WC predicts that TiZr2HfS6O2 [No. 5] has a volume of 21.3 Å³/atom.
GGA-PBEsol predicts that CuCo [No. 10] has a volume of 10.9 Å³/atom.
SevenNet-0 (machine-learned potential) gives diaspore (HAlO2) [No. 62] a volume of 7.5 Å³/atom. Experimentally, HAlO2 (Pnma) has a volume of 7.38 Å³/atom (diffraction).
GGA-PBEsol predicts that TiHfPb2O6 [No. 123] has a volume of 13.0 Å³/atom.